Calculated properties

We ran PBEsol, of the electrons alone, at long wavelengths on cubic ordered LiBa0.75Sr0.25F3 (#229) and found that its RI is 1.625 and its birefringence magnitude is 0.000. When monoclinic bismuth tantalate (#15) is calculated with DFT-HSE06, the calculated direct gap Eg^dir is 4.18 eV. In experiments on BiTaO4 (P-1), the band gap is 3.06 eV (powder, UV-vis diffuse reflectance).